* Ti2Pd3 (space group Cmcm): MACE-MPA-0 (machine-learned potential) volume 16 Å³/atom; vs measured: volume = 15.33 Å³/atom (diffraction)